LuZrSb (I4/mmm): theory against experiment

Lattice constant a: expt.: 4.178 Å (powder X-ray diffraction) | calculated: PBE 4.248 Å
Lattice constant c: expt.: 15.952 Å (powder X-ray diffraction) | calculated: PBE 16.24 Å